Within r2SCAN meta-GGA, iron cobalt boride (FeCoB2) (P21/m, #11) (remark: doubtful: it includes the strain energy of another functional's geometry) is found to have a heat of formation of -0.2 eV atom⁻¹.
Within DFT-LDA, Al3In5N8 (Cm) (remark: doubtful: it includes the strain energy of another functional's geometry) is found to have a heat of formation of -0.7 eV atom⁻¹.
Si3Ge3N8 (C2, #5) was studied in WC (remark: doubtful: it includes the strain energy of another functional's geometry), where its heat of formation equals -0.6 eV atom⁻¹.
Within r2SCAN meta-GGA, ZnCdSn2As2P2 (P1) is found to have a heat of formation of -0.2 eV atom⁻¹.
the Zr-Ga compound ZrGa3 (I4/mmm, #139) was studied in GGA-PBEsol, where its heat of formation equals -0.6 eV atom⁻¹.
Within SevenNet-0 (machine-learned potential), TiGeSb (P4/nmm) is found to have a heat of formation of -0.5 eV atom⁻¹.
In experiments on HgSe (F-43m), the formation enthalpy is -46 kJ/mol, or -0.24 eV/atom (298 K, thermochemical tables). Within r2SCAN+rVV10, tiemannite (HgSe) (remark: doubtful: it includes the strain energy of another functional's geometry) is found to have a heat of formation of -0.2 eV atom⁻¹.
A two-dimensional crystal of tantalum tungsten molybdenum sulfide (TaWMoS6) (Cm, #8) (number of layers: 1) was studied in r2SCAN+D3(BJ), where its heat of formation equals -1.0 eV atom⁻¹.
A sheet of BiSbTe3 (C2/m) (1 layer) was studied in PET-OMAD-S+D3(BJ) (machine-learned potential), where its heat of formation equals 0.0 eV atom⁻¹.
yttrium scandium indium nitride (YSc2In3N6) (C2/m, #12) was studied in MACE-MPA-0+D3(BJ) (machine-learned potential), where its heat of formation equals -0.9 eV atom⁻¹.
ZrPtS2Se2 (Pm, #6) was studied in rev-vdW-DF2, where its heat of formation equals -0.9 eV atom⁻¹.
Measurements on GeSe (Pnma) find a formation enthalpy of -50.3 kJ/mol, or -0.26066 eV/atom (298.15 K). Within PET-OMAD-S (machine-learned potential), rhombohedral GeSe (remark: doubtful: it includes the strain energy of another functional's geometry) is found to have a heat of formation of -0.2 eV atom⁻¹.
strontium copper antimonide (SrCu2Sb2) (P4/nmm, #129) was studied in DFT-LDA (remark: doubtful: it includes the strain energy of another functional's geometry), where its heat of formation equals -0.5 eV atom⁻¹.
Within PET-OMat-S (machine-learned potential), Mg3SeTe2 (C2/m, #12) is found to have a heat of formation of -0.9 eV atom⁻¹.
Within SCAN, Bi3YLu2O9 (P31m) (remark: doubtful: it includes the strain energy of another functional's geometry) is found to have a heat of formation of -2.5 eV atom⁻¹.
Within r2SCAN+rVV10, chromium manganese aluminum antimonide (CrMnAlSb) (P21, #4) (remark: doubtful: it includes the strain energy of another functional's geometry) is found to have a heat of formation of 0.1 eV atom⁻¹.
When HfTiO4 (orthorhombic alpha-PbO2 type, disordered, Pbcn) is measured, the formation enthalpy is -2034 kJ/mol (powder, 298 K, oxide-melt solution calorimetry with tabulated oxide enthalpies). HfTiO4 (Pmmm) was studied in GGA-PBEsol, where its heat of formation equals -3.3 eV atom⁻¹.
Within r2SCAN+rVV10, Sc2Ge2S5 (P-3m1, #164) is found to have a heat of formation of -1.3 eV atom⁻¹.
Be3La2As3P (Amm2) was studied in GGA-PBE, where its heat of formation equals -0.6 eV atom⁻¹.
Within DFT-LDA, a two-dimensional crystal of Sb4Se5S is found to have a heat of formation of -0.2 eV atom⁻¹.
Within r2SCAN meta-GGA, hafnium tin sulfide (HfSnS4) (Imma, #74) (remark: doubtful: it includes the strain energy of another functional's geometry) is found to have a heat of formation of -1.1 eV atom⁻¹.
gold indium antimonide (AuInSb) (Amm2, #38) was studied in r2SCAN meta-GGA, where its heat of formation equals -0.1 eV atom⁻¹.
Within GGA-PBE, InSc2BN4 (Cm, #8) (remark: doubtful: it includes the strain energy of another functional's geometry) is found to have a heat of formation of -0.8 eV atom⁻¹.
the Ca-Pt compound CaPt5 (P6/mmm, #191) was studied in GGA-PBE (remark: doubtful: it includes the strain energy of another functional's geometry), where its heat of formation equals -0.5 eV atom⁻¹.
SrCaC2O6 (Pmc21, #26) was studied in r2SCAN meta-GGA, where its heat of formation equals -2.5 eV atom⁻¹.
Within MACE-MPA-0 (machine-learned potential), SnTiSiO6 (P1, #1) is found to have a heat of formation of -2.5 eV atom⁻¹.
Ta2Nb2V2C5N (Pm, #6) was studied in PET-OMat-S (machine-learned potential), where its heat of formation equals -0.2 eV atom⁻¹.
HfTi2N3 (Immm) was studied in PET-OMAD-S (machine-learned potential), where its heat of formation equals -1.9 eV atom⁻¹.
lead magnesium niobium oxide (Pb3MgNb2O9) (P-3m1, #164) was studied in GGA-PBE, where its heat of formation equals -2.1 eV atom⁻¹.
Within GGA-PBE, Heusler LiPd2Ga (Fm-3m) (remark: doubtful: it includes the strain energy of another functional's geometry) is found to have a heat of formation of -0.7 eV atom⁻¹.
Within GGA-PBE, iridium ruthenium nickel germanide (IrRu2NiGe2) (P-4m2, #115) is found to have a heat of formation of 0.0 eV atom⁻¹.
Experimentally, Ga2O3 (C2/m) has a formation enthalpy of -1089 kJ/mol (298 K, Kubaschewski thermochemical tables). beta-Ga2O3 (C2/m, #12) was studied in GGA-PBEsol, where its heat of formation equals -2.0 eV atom⁻¹.